{"formula": "LiLuW2O8", "sg": "P2/c", "case": "(010) surface", "xc": "r2SCAN+rVV10", "surface energy per unit area [J/m²]": 0.8}
{"formula": "Pb2YSbO6", "sg": "C2/c", "xc": "DD-RSH-CAM with spin-orbit coupling", "calculated DD-RSH-CAM Eg(min. direct) − Eg(fundamental) [eV]": 0.00}
{"formula": "sulvanite Cu3NbTe4", "sg": "P-43m", "xc": "DD-r2SCANH with spin-orbit coupling", "calculated energy gap [eV]": 1.6}
{"formula": "perovskite scandium chromite", "case": "temperature: 300", "xc": "Boltzmann equation in the hybrid HSE06", "remark": "without scattering by spins", "HSE06-BTE ⟨κl⟩ at room temperature [W/m·K]": 5.64, "smallest principal value of the HSE06 BTE lattice thermal conductivity tensor at room temperature [W/m·K]": 4.97, "ratio of κL along the most conductive direction to that along the least conductive at room temperature (Boltzmann transport, HSE06)": 1.33}
{"formula": "Ba3SiO5 (tribarium silicate)", "sg": "I4/mcm", "xc": "r2SCAN0", "high-frequency relative permittivity": 3.29, "lowest Γ-point optical vibrational wavenumber [cm⁻¹]": 44, "wavenumber of the highest vibrational mode at the Brillouin zone center with TO–LO splitting [cm⁻¹]": 986}
{"formula": "Mg2CdZn2S5", "sg": "I-4m2", "case": "temperature: 300", "xc": "PBEsol", "κL along the c axis at room temperature from the phonon BTE with PBEsol [W/m·K]": 6.21}
{"formula": "Cs2NaTmCl6", "sg": "Fm-3m", "xc": "r2SCAN", "atomic volume [Å3/atom]": 30}
{"formula": "Mn3OF5", "sg": "C2/m", "xc": "r2SCAN+U", "Λ50 (r2SCAN+U phonon BTE, 300 K) [nm]": 15.2, "relative weight of four-phonon processes in the scattering of heat-conducting phonons at room temperature (r2SCAN+U Boltzmann transport) [%]": 10.9}
{"formula": "CaTiN2", "sg": "R-3m", "xc": "r2SCAN", "crystal density [g/cm3]": 4.18, "atomisation energy per atom [eV per atom]": 5.69}
{"formula": "Th5Sc3", "sg": "Cmmm", "xc": "r2SCAN", "ΔHf [eV per atom]": 0.1}
{"formula": "La3AlTe6", "sg": "Cmc21", "xc": "AMSET without the carriers' screening of phonons (r2SCAN's bands fitted to HSE06's, with spin-orbit coupling)", "fraction of electron scattering due to polar phonons in the pure crystal at 900 K [%]": 96, "best-to-worst-axis S²σ ratio at 900 K from AMSET, at the electron concentration that maximizes the best-axis S²σ": 4.0, "(S²σ)_max along the best-performing axis (n-type, T = 900 K, AMSET) [μW/(cm K²)]": 8.6, "electron conductivity σn at 900 K (10¹⁹ electrons/cm³, AMSET) [S/cm]": 10, "electron mobility at n = 10¹⁹ cm⁻³ and 900 K (AMSET) [cm² V⁻¹ s⁻¹]": 6}
{"formula": "zircon-type NbBO4", "xc": "r2SCAN", "highest Γ-point phonon frequency without LO–TO splitting [cm⁻¹]": 986, "Raman shift of the strongest line from 700 to 1400 cm⁻¹ [cm⁻¹]": 969, "absolute Raman efficiency of the dominant line in the 700–1400 cm⁻¹ window [10⁻⁹ per cm and steradian]": 479.9, "integrated intensity of the strongest Raman peak between 700 and 1400 cm⁻¹ relative to the whole spectrum [%]": 32, "total Raman scattering efficiency in the 700–1400 cm⁻¹ range (excluding LO modes) [10⁻⁹ per cm and steradian]": 840.8}
{"formula": "VSCl", "sg": "C2/m", "xc": "r2SCAN+U+rVV10", "largest local moment [Bohr magnetons]": 1.79, "saturation magnetization [T]": 0.39, "ferromagnetic stabilization energy relative to the lowest competing magnetic order [meV per magnetic atom]": 3}
{"formula": "ZnAlSbTe", "sg": "R3m", "xc": "HSEsol", "high-frequency relative permittivity": 8.73, "lowest Γ-point optical vibrational wavenumber [cm⁻¹]": 47, "wavenumber of the highest vibrational mode at the Brillouin zone center with TO–LO splitting [cm⁻¹]": 343}
{"formula": "SrIn2As2", "sg": "P2/m", "xc": "perturbation theory (r2SCAN)", "high-frequency dielectric constant ε∞ used in the AMSET calculation": 11.5}
{"formula": "Sc4Sb3S", "sg": "Cmmm", "xc": "r2SCAN+rVV10", "shear modulus of elasticity [GPa]": 48, "modulus of elasticity [GPa]": 120}
{"formula": "YbAgGe", "sg": "P-62m", "experiment": "ordered moment = 1.62 μB (for Yb, neutron diffraction)", "xc": "r2SCAN", "remark": "the magnetic order is undecided", "largest local moment [Bohr magnetons]": 0.36, "saturation magnetization [T]": 0.08, "abs((N_↑ − N_↓)/(N_↑ + N_↓)) at EF [%]": 71, "ferromagnetic stabilization energy relative to the lowest competing magnetic order [meV per magnetic atom]": 1}
{"formula": "Y3GaO6", "sg": "Cmc21", "xc": "r2SCAN with independent particles and HSE06's gap, at 589 nm", "Δn at 589 nm (for hν < direct Eg)": 0.035, "n at 589 nm (for ħω < direct Eg)": 1.94}
{"formula": "BaLaCuO2(BO3)", "sg": "P4bm", "case": "(100) face", "xc": "r2SCAN", "surface energy per unit area [J/m²]": 1.0}
{"formula": "Y2ZrN3", "sg": "P-3m1", "xc": "r2SCAN", "ρ(300 K) for 8 nm × 8 nm wire (r2SCAN, SOC-corrected where applicable) [micro-ohm cm]": 36.0, "Drude relaxation time at room temperature (r2SCAN, with any spin-orbit correction) [fs]": 10.6, "electron-phonon resistivity at 77 K in the Ziman approximation [micro-ohm cm]": 1.32, "r2SCAN plasma energy including any spin-orbit correction [eV]": 4.68, "d ln ρe-ph/dT at room temperature (r2SCAN, SOC-corrected where applicable) [% per K]": 0.464, "r2SCAN electrical resistivity anisotropy ratio (max/min, including any SOC correction)": 1.86}
{"formula": "Hf6CoSb2", "sg": "P-62m", "xc": "r2SCAN", "atomic volume [Å3/atom]": 20}
{"formula": "Mn3FeGe2", "sg": "Amm2", "xc": "r2SCAN", "bulk modulus K [GPa]": 97}
{"formula": "AgInSiSe4(112)", "sg": "I-4", "xc": "r2SCAN+rVV10", "surface energy per unit area [J/m²]": 0.6}
{"formula": "CuZn7", "sg": "Fm-3m", "xc": "r2SCAN", "net magnetic moment μ [μB per atom]": 0.0}